DFT results

Crystal	Space group	Case	observed	Theory	Remark	Result
Hf3CN2	Immm, no. 71	-	-	HISS+SOC	-	V/N 11.8 Å³/atom
Rh5Pd	P4/mmm, no. 123	-	-	MS-PBEl	-	theoretical band-gap energy 0.00 eV
CaZrSiGeO7	P1, no. 1	-	-	HSE06+BSE	-	binding energy E_bind of the lowest momentum-direct exciton 1.028 eV; excitation energy of the lowest-lying bright excitonic state 5.434 eV; refractive index at λ = 589 nm from the Bethe–Salpeter equation 1.918
CdZn2Te3	P3m1, no. 156	-	-	LDA	-	wavenumber of the lowest-lying optical phonon at the Brillouin zone centre (negative if imaginary) 31.12 cm^-1
Cd5ZnSeS3Te2	Cm	-2% biaxial strain in the (010) plane	-	HSE06	-	V/N 27.6 Å³/atom
AuCuHgSiS4	I-4	-	-	PBEsol	-	formation energy from the elements -0.33 eV/atom
MgY2Ag	P4/mmm, no. 123	-	-	PBEsol	-	electronic density of states near the Fermi level (within about 0.2 eV) 0.989 states/eV per atom; Fermi-surface average of vF 2.509 10⁵ m/s; Voigt–Reuss–Hill shear modulus 27.64 GPa; Hill Young's modulus EH 70.97 GPa; elastic constant C11 81.44 GPa; elastic constant C12 49.97 GPa
Sr2Ni3P4	P-4m2	-	-	PBEsol+DMFT	-	largest paramagnetic-state d-shell local moment at long times 0.094 μ_B; largest instantaneous d-electron local moment 0.993 μ_B; mass enhancement factor 1.254
V4SiS8	F-43m	-	-	PBEsol+DMFT	-	theoretical band-gap energy 0.00 eV
silver aluminum disulfide	R-3m, no. 166	-	AgAlS2 (P3m1): volume = 18.14 Å³/atom (diffraction)	r2SCAN	-	V/N 19.7 Å³/atom
BaSrSc2S6	Cm, no. 8	-	-	mTASK	doubtful	conduction-band effective mass 1.01 m_0
Mg2La2Ag3AuIn2	C2, no. 5	-	-	r2SCAN	without LO-TO splitting	highest Γ-point phonon frequency 235 cm^-1
CaNiAg	Imma	-	-	LDA	doubtful: it includes the strain energy of another functional's geometry	formation energy from the elements -0.13 eV/atom
TaTi2InB	P4/mmm, no. 123	-	-	r2SCAN+SOC	-	electronic density of states near the Fermi level (within about 0.2 eV) 0.645 states/eV per atom
Ga2AlNAs2	Cm	-	-	PBEsol	-	electronic density of states near the Fermi level (within about 0.2 eV) 0.035 states/eV per atom; Voigt–Reuss–Hill shear modulus 50.41 GPa; Hill Young's modulus EH 127.5 GPa; polycrystalline Poisson's ratio ν (Hill average) 0.265; speed of sound (longitudinal, polycrystalline) 5.598 km s⁻¹; polycrystalline transverse sound velocity 3.167 km s⁻¹
Nb2Fe3Sn2	R3m, no. 160	in the Nb2Ru3Sn2 lattice	-	MACE-MPA-0 (machine-learned potential)	-	wavenumber of the lowest-lying optical phonon at the Brillouin zone centre (negative if imaginary) 83.43 cm^-1